Calculated properties

nickel copper arsenide (NiCuAs) (P4/nmm), at the lattice parameters of NiZnAs by r²SCAN → calculated energy gap 0.00 eV
MgNbCo2 (P4/mmm) by r2SCAN+SOC → electronic DOS in a window of about ±0.2 eV centered on the Fermi energy 0.546 states/eV per atom, highest spin moment of any atom 1.095 Bohr magnetons, magnitude of the largest atomic orbital magnetic moment 0.035 Bohr magnetons
lutetium disilicate (C2/m) by r²SCAN → volume 12.6 Å^3/atom [measured: volume = 12.51 Å³/atom (293 K, diffraction)]
Ag2 Ba1 S2 Se2 Sn1 (C2), -2% isotropic strain within the (001) plane by GGA-PBEsol → ΔE vs. the undeformed cell 3.250 meV per atom, mean biaxial stress (tension positive) -1.029 GPa
Y2ZnPd3 (R-3m) by GGA-PBEsol → compression modulus 122 GPa
barium magnesium phosphide (BaMg5P4) (P-3m1) by HSE → calculated direct gap Eg,dir 2.233 eV
MgCdAt4 (I41/a) by rVV10 (remark: doubtful) → harmonic average of the effective mass of holes over crystal directions 0.478 m_e
Al5 As3 Ga1 P3 (Pmm2) by GGA-PBEsol → heat of formation -0.48 eV atom⁻¹
Y4ScAl5 (P4/mmm) by GGA-PBEsol → compression modulus 69 GPa
tantalum tungsten molybdenum phosphide (Ta2WMoP4) (Pmm2) by TM → volume 14.9 Å^3/atom
zinc silicon nitride (R-3m) by GGA-PBEsol → harmonic average of the effective mass of holes over crystal directions 0.665 m_e, GH 126.6 GPa, isotropic Young's modulus in the Voigt–Reuss–Hill (VRH) scheme 325.4 GPa, stiffness matrix element C11 547.2 GPa, stiffness matrix element C12 133.3 GPa
InAu2Sb (R-3m) by GGA-PBEsol → lowest optical phonon frequency at Γ (imaginary shown as negative) 78.98 cm-1
S1 Se4 Sn5 (I4/mmm) by GGA-PBEsol (remark: without LO-TO splitting) → maximum zone-center phonon frequency (no LO-TO splitting) 173 cm-1
InGa4P2As3 (R3m) by r²SCAN → lowest optical phonon frequency at Γ (imaginary shown as negative) 43.64 cm-1
HfSiC2 (Pmc21), -3.6% biaxial strain in the (001) plane by GGA-PBEsol (remark: without LO-TO splitting) → maximum zone-center phonon frequency (no LO-TO splitting) 852 cm-1
Ni-Cu-Sn compound Ni2CuSn (I4/mmm) by r²SCAN → ρλ along the c-axis 6.634 10⁻¹⁶ Ω m²
magnesium zirconium sulfide (Mg6ZrS8) (Fm-3m) by GW (G₀W₀@HSE06) → calculated energy gap 3.72 eV
Hg2 Mg1 S5 Se1 Zn3 (Cm) by GGA-PBEsol → compression modulus 65 GPa
In7N3Sb4 (R3), at 6 GPa by r²SCAN → electronic DOS in a window of about ±0.4 eV centered on the Fermi energy 0.182 states/eV per atom
scandium gallium nitride (ScGaN2) (R-3m), uniaxial strain ε = +2.4% along [11-20] by GW (G₀W₀@HSE06) → calculated direct gap Eg,dir 4.230 eV
Ni5AuSn6 (R-3), at 8 GPa by r²SCAN (remark: without LO-TO splitting) → maximum zone-center phonon frequency (no LO-TO splitting) 285 cm-1
Ge3 Si1 (P3m1), +2% isotropic strain within the (0001) plane by GFN1-xTB (tight binding) → volume 24.4 Å^3/atom
NbAl3 (Pm-3m) by PBEsol+DMFT → largest local d moment surviving at long times in the paramagnet 0.121 Bohr magnetons, largest equal-time local magnetic moment of any d shell 1.705 Bohr magnetons, quasiparticle mass renormalisation 1.070
C1 N2 Ta2 Zr1 (I4mm) by r²SCAN → ρλ along the c-axis 78.42 10⁻¹⁶ Ω m²
Lu4 N2 O3 (C2/m), at the lattice parameters of La4N2O3 by DSH+SOC → calculated energy gap 3.24 eV
Hf-W-Cu compound HfWCu4 (F-43m) by HSE03 → calculated energy gap 0.00 eV
scandium hafnium phosphide (ScHfP2) (I41/amd) by GGA-PBEsol (remark: without LO-TO splitting) → maximum zone-center phonon frequency (no LO-TO splitting) 364 cm-1
Ge1 Si6 Sn1 (Pmm2), 1 GPa by HSE → calculated energy gap 0.75 eV
In2GaAl3Sb6 (P31m) by r²SCAN → heat of formation -0.24 eV atom⁻¹
Al4 As1 P3 (P-4m2), uniaxial strain ε = -1.6% along [100] by r²SCAN → c-axis lattice parameter 11.12 Å, D_calc 2.742 g/cc, ⟨dNN⟩ 2.374 Å, smallest first-neighbour distance of aluminum 2.365 Å, maximum distance from Al to its first-shell neighbors 2.432 Å, average transverse strain 0.391 %
strontium bismuth selenide (Sr3Bi2Se6) (R-3m), uniaxial strain ε = -0.5% along [1-100] by rVV10 → ΔE vs. the undeformed cell 0.135 meV per atom, applied uniaxial stress (σ > 0 for tension) -0.279 GPa
Y2NiSi (Amm2) by r²SCAN → lowest optical phonon frequency at Γ (imaginary shown as negative) 119.7 cm-1